DFT results

Within GGA-PBEsol, CaO is found to have an average volume per atom of 13.5 Å³ per atom. In the lab, CaO (Fm-3m) shows a volume of 13.92 Å³/atom (300 K, diffraction).
Within PET-OMat-S+D3(BJ) (machine-learned potential), a sheet of InGa5Se6 (Cm) (1 layer) is found to have an enthalpy of formation of -0.48 eV/atom.